r2SCANh run on BPS4 [P-43n] finished: theoretical Eg^dir = 3.98 eV, D_calc = 2.02 g/cc, energy relative to competing phases = 36 meV atom⁻¹ [observed: BPS4 (alloy, Ibam): band gap 3.3 eV (UV-vis-NIR spectroscopy); BPS4 (α, orthorhombic, I222): density 2.12 g/cm³ (calculated from measured lattice parameters, X-ray)]
HSEsol run on NaSnP [P63mc] finished: ΔHf = -0.34 eV per atom